DFT-LDA gives PtPdNi2 (Cm) (spins alternating (100) planes) a total magnetic moment per atom of 0.0 μB per atom.
rVV10 gives rhombohedral AlCu (R-3m) (+2.4% uniaxial deformation along [0001]) (remark: doubtful) a uniaxial normal stress (compression negative) of 5.038 GPa.
PW91 predicts that WO2Se (P4/mmm) (remark: doubtful: it includes the strain energy of another functional's geometry) has a ΔE_f of -1.4 eV/atom.
MS2 gives hexagonal Sc2TaBiN4 (P-6m2) a density of states within about 0.2 eV of the Fermi energy of 0.267 states/eV per atom.
PET-MAD-S 1.6 (machine-learned potential) gives ferroelectric LN (-1.2% (11-20) biaxial strain) an E_strain of 2.228 meV atom⁻¹ and an average in-plane normal stress (+ tensile, − compressive) of -2.926 GPa.
GGA-PBEsol predicts that tetragonal MgAl2S2Se2 (I4_1md) (+1.2% (001) biaxial strain) has a volume per atom of 20 Å³/atom.
GGA-PBE predicts that trigonal ordered GaP0.5Sb0.5 (P3m1) (+1% (0001) biaxial strain) has a relative change in the (0001) interplanar spacing of -0.342 %.
GGA-PBEsol predicts that hexagonal tungsten carbide (P6_3mc) has a volume per atom of 12 Å³/atom. As measured, WC (P-6m2) has a volume of 10.38 Å³/atom (300 K, diffraction).
MACE-MPA-0 (machine-learned potential) predicts that trigonal HgHfCO (P3m1) has a volume per atom of 17 Å³/atom.
GGA-PBEsol gives orthorhombic VNbO4 (Cmmm) an a of 6.570 Å, a lattice parameter b of 6.665 Å, a length of lattice vector c of 2.951 Å, a mass per unit volume of 5.341 g/cm^3, a mean nearest-neighbour distance of 1.970 Å and a shortest V–X distance (X in the first shell) of 1.960 Å.
HSEsol gives cubic LaPbAlTiO6 (F-43m) a calculated electronic band gap of 3.8 eV.
MACE-MPA-0 (machine-learned potential) gives orthorhombic Ca2TiRuO6 (Pmm2) a minimum optical phonon frequency ω_min at the Γ point (imaginary modes negative) of 38.95 cm⁻¹.
HSE gives LuScSi2O7 (C2) a calculated electronic band gap of 6.6 eV.
PBE+D3(BJ) gives rhombohedral ordered AlTe0.5Se0.5 (R3m) (+0.75% [11-20]/[0001] shear strain) an E_strain of 0.047 meV atom⁻¹ and a shearing stress (τ) of 0.065 GPa.
revTPSS predicts that NaLiS2 (P63/mmc) (+1.5% biaxial strain in the (0001) plane) has a calculated min. direct gap of 1.229 eV.
PBE+D3(BJ) gives trigonal Al4TeSe2S (P3m1) a ΔE_f of -0.6 eV/atom.
WC predicts that orthorhombic HfZr2MoB8 (Pmmm) has a density of states within about 0.4 eV of the Fermi energy of 0.247 states/eV per atom.
revPBE gives KAuCl2 (Amm2) a hole effective mass m_h* harmonically averaged over directions of 1.425 mₑ.
GGA-PBEsol predicts that hexagonal Cu2V3S6Te (P-62m) has a volume per atom of 16 Å³/atom.
SevenNet-0 (machine-learned potential) gives CdSnO3 (R32) an elastic stiffness coefficient c44 of 45.96 GPa, a Poisson's ratio (Hill) of 0.360, a longitudinal acoustic velocity (polycrystalline average) of 5.451 km/s, a polycrystalline shear wave velocity of 2.551 km/s and a Debye temperature from elastic constants of 358.9 K. Experiment gives CdSnO3 (perovskite structure, Pnma) a longitudinal speed of sound of 6.33 km/s (polycrystal) and a transverse speed of sound of 3.38 km/s (polycrystal).
PET-OMAD-S (machine-learned potential) predicts that trigonal Ti2MoCN2 (P3m1) has a bulk modulus B_0 of 269 GPa.
GGA-PBEsol gives orthorhombic SZO (Imma) (remark: doubtful: it includes the strain energy of another functional's geometry) an energy relative to the Pm-3m phase of -46.20 meV atom⁻¹.
HSE06@PBE gives RbO (P63/mmc) a calculated electronic band gap of 4.1 eV.
GGA-PBE gives tetragonal LaMn2Ge2 (I4/mmm) ((100)-layered antiferromagnetic order) (remark: doubtful: it includes the strain energy of another functional's geometry) an energy difference ΔE with respect to the ferromagnetically initialised state of -111.8 meV per Mn atom.